DFT results

When Ni7GeO12 (R3) is calculated with r2SCAN+U, the ρ_calc is 6.08 g/cm³ and the formation energy with respect to competing phases is 48 meV/atom.
We ran hybrid DFT (HSE06) on tungsten sulfoselenide (P-3m1) and found that its calculated Eg^dir is 2.10 eV. Measurements on WSeS (alloy, P63/mmc) find an optical gap of 1.77 eV (1 layer, micro-photoluminescence peak).
We ran DFT (r2SCAN) on BaFe2Se3 (Pmc21) and found that its ρ_calc is 5.29 g/cm³, its formation energy with respect to competing phases is -22 meV/atom and its crystal binding energy relative to isolated atoms is 4.26 eV/atom.
When potassium copper oxide (KCu3O4) (P4/mmm) (temperature: 300) is calculated with Boltzmann equation in r2SCAN+U (remark: without scattering by spins), the directionally averaged κL at 300 K (BTE, r2SCAN+U) is 4.34 W m⁻¹ K⁻¹, the r2SCAN+U phonon thermal conductivity at 300 K in the direction of poorest heat conduction is 0.99 W m⁻¹ K⁻¹ and the ratio of the largest to the smallest principal lattice thermal conductivity at 300 K in r2SCAN with a Hubbard U correction is 6.1.
When niobium vanadium oxide (Nb2V4O9) (P3c1) is calculated with r2SCAN+U with independent particles and r2SCAN+U's gap, at long wavelengths, the static birefringence Δn (IPA) is 0.124 and the n(0) (IPA) is 3.29.
When B1 O1 Ti2 (Cmcm) is calculated with DFT (r2SCAN) (remark: the magnetic order is undecided), the maximum atomic magnetic moment μ_max is 0.30 μB, the magnetization is 0.00 T, the magnitude of the spin polarization at the Fermi level is 0.00 % and the energy gain of the FM state over the most stable alternative spin configuration is -1 meV per magnetic atom.
When ordered In0.2Al0.8N (P21) is calculated with r2SCAN+rVV10, the ΔHf is -1.35 eV/atom.
When C3 Cl1 S1 Ta4 (R3m) is calculated with DFT-PBEsol, the ΔHf is -0.86 eV/atom.
We ran r2SCAN+rVV10 on Cs2 Si1 Te3 (C2/m) and found that its ρ_calc is 4.30 g/cm³, its formation energy with respect to competing phases is -5 meV/atom and its crystal binding energy relative to isolated atoms is 3.16 eV/atom.
We ran r2SCAN+rVV10 on chalcopyrite copper aluminum disulfide (I-42d) and found that its net magnetic moment μ is 0.00 Bohr magnetons per atom.
We ran DFT (r2SCAN) on lanthanum titanium oxynitride (Ima2) and found that its volume is 12.5 Å^3/atom.
We ran DFT (r2SCAN) on manganese nickel arsenide (Mn4Ni3As4) (P-43m) and found that its maximum atomic magnetic moment μ_max is 3.91 μB, its magnetization is 1.11 T, its magnitude of the spin polarization at the Fermi level is 68 % and its energy gain of the FM state over the most stable alternative spin configuration is 55 meV per magnetic atom.
We ran r2SCAN, harmonic on cesium potassium bromide (CsK8Br) (P3m1) (remark: relaxed again to a volume 8% larger than its try's) and found that its lowest Γ-point optical phonon frequency (r2SCAN, negative if imaginary) is 8 cm⁻¹, its r2SCAN frequency of the highest-lying Γ phonon before the LO-TO correction is 96 cm⁻¹, its lowest cell-doubling phonon frequency (r2SCAN, negative if imaginary) is 4 cm⁻¹, its largest imaginary phonon frequency (r2SCAN, given as negative, 0 if none) is 0 cm⁻¹, its highest phonon frequency calculated with r2SCAN is 96 cm⁻¹ and its average phonon frequency (r2SCAN) is 54 cm⁻¹.
We ran DFT (r2SCAN) on potassium tantalum telluride (KTaTe3) (Pnma) and found that its volume is 33.2 Å^3/atom. In the lab, KTaTe3 (P21/c) shows a volume of 33.06 Å³/atom (293 K, diffraction).
We ran r2SCAN+U on iron chromium oxide (FeCr3O6) (R3) and found that its ΔHf is -2.20 eV/atom.
When calcium aluminum silicide (Ca2Al3Si5) (Pm) is calculated with DFT (r2SCAN), the net magnetic moment μ is 0.00 Bohr magnetons per atom.
When Ba2 I1 P1 (R-3m) (temperature: 300, bands: hse06, carriers: holes, doping: 19) is calculated with r2SCAN's bands fitted to HSE06's (with spin-orbit coupling), the input bandgap (HSE06+SOC) is 1.88 eV.
When defect chalcopyrite cadmium thioaluminate (I-4) is calculated with r2SCAN+rVV10, the shear modulus G is 23 GPa and the Young's modulus is 60 GPa.
When ordered In0.5Ga0.5N (Pmc21) (temperature: 300) is calculated with Boltzmann equation in r2SCAN+rVV10, the direction-averaged lattice thermal conductivity κL at 300 K from dispersion-corrected r2SCAN is 73.5 W m⁻¹ K⁻¹, the r2SCAN BTE phonon thermal conductivity κph in the direction of poorest heat conduction at 300 K is 62.52 W m⁻¹ K⁻¹, the max/min LTC anisotropy at 300 K (DFT-r2SCAN + BTE) is 1.42, the average phonon linewidth-to-frequency ratio at 300 K from the Boltzmann transport equation with r2SCAN is 0.27 % and the off-diagonal share of the lattice thermal conductivity at 300 K from r2SCAN Boltzmann transport is 0.08 %.
We ran r2SCAN+rVV10 on Ga1 In1 P4 Sn1 Zn1 (I-4) (temperature: 300) and found that its c-axis κ_lat at 300 K from first-principles Boltzmann transport (r²SCAN) is 37.48 W m⁻¹ K⁻¹.
We ran hybrid DFT (HSE06) on Ag1 Al2 Sb1 Te2 (I-4m2) and found that its calculated energy gap is 1.39 eV.
When Hf3 O9 Sb2 (C2) is calculated with TASK, the calculated energy gap is 3.08 eV.
When hafnium zirconium carbide (Hf2ZrC3) (P-3m1) is calculated with DFT (r2SCAN), the net magnetic moment μ is 0.00 Bohr magnetons per atom.
When vanadium carbide (V4C3) (Cmmm) is calculated with DFT-PBEsol, the net magnetic moment μ is 0.00 Bohr magnetons per atom.